PBEsol run on tetragonal HfY3Mg2 (space group P4/mmm, #123) (remark: without LO-TO splitting) finished: ω_max(Γ) = 223 1/cm
MACE-MPA-0 (machine-learned potential) run on tetragonal Co6TiTa (space group P4/mmm, #123) finished: mean atomic volume = 11.9 Å³ per atom
SCAN run on SrCa3Se8 (space group P2) (remark: doubtful) finished: CBM effective mass = 0.18 m_0
r2SCAN run on tetragonal Sn2GaCd (space group P4/mmm, #123), using the InGaSn2 cell parameters finished: polarization-averaged intraband plasma energy = 9.287 eV, ω_p (basal plane) = 9.921 eV, bare c-axis plasma frequency ω_p,c = 7.867 eV, orientation-averaged ρλ product = 8.285 10⁻¹⁶ Ω m², ρλ figure of merit for basal-plane transport = 7.252 10⁻¹⁶ Ω m², c-axis resistivity–mean free path product = 11.59 10⁻¹⁶ Ω m²
HSE06 run on monoclinic Al2Ti5 (space group C2/m, #12), under an applied pressure of 6 GPa finished: mean atomic volume = 15.8 Å³ per atom
PBEsol run on AuLi3 (space group Pm-3m) finished: density of states within about 0.2 eV of the Fermi energy = 0.325 states/eV per atom
LDA run on NiAs-type PtSn (space group P63/mmc) finished: mean atomic volume = 19.5 Å³ per atom [experiment: volume = 19.81 Å³/atom (diffraction)]
r2SCAN run on rhombohedral Cs4SeTe (space group R-3m, #166) finished: frequency of the lowest Γ-point optical mode (negative values denote imaginary frequencies) = 26.69 1/cm
HSE12s+SOC run on hexagonal Al3PdZr3Si2 (space group P-62m, #189) finished: density of states within about 0.2 eV of the Fermi energy = 0.529 states/eV per atom
r2SCAN run on hexagonal GaHf2N (space group P6_3/mmc, #194), under uniaxial strain of +0.5% in the [1-100] direction finished: mean transverse strain ε_trans = -0.119 %
HSE06 run on tetragonal Mo5V2Ta (space group I4/mmm, #139) (remark: without LO-TO splitting) finished: ω_max(Γ) = 335 1/cm
HSE06+D3(BJ) run on rhombohedral In3Te4 (space group R-3m, #166), (0001) biaxial strain, ε = +0.5% finished: mean atomic volume = 29.2 Å³ per atom
HLE17 run on orthorhombic Ga2NP (space group Pmc2_1, #26) finished: calculated band-gap energy = 0.66 eV
rVV10 run on In3GaSe2S2 (space group Cm) (remark: doubtful) finished: CBM effective mass = 0.22 m_0
PBEsol run on LuLiSTe (space group R-3m) finished: orientationally averaged effective hole mass (harmonic average) = 0.666 m_0, isotropic shear modulus μ (Hill approximation) = 19.70 GPa, Hill-averaged Young's modulus = 52.39 GPa, elastic modulus C11 = 73.49 GPa, elastic modulus C12 = 46.52 GPa
Stillinger-Weber (force field) run on triclinic Zn2Hg3CdSe6 (space group P1, #1) finished: isotropic shear modulus μ (Hill approximation) = 23.10 GPa, Hill-averaged Young's modulus = 60.93 GPa, highest phonon frequency at q = 0 for the cell used in the calculation = 307.7 1/cm, alloy formation enthalpy from the Imm2 parent compounds Cd2ZnSe3 and Hg2ZnSe3 = 0.085 meV atom⁻¹, isotropic Poisson ratio (VRH) = 0.319, polycrystalline longitudinal sound velocity = 3.528 km/s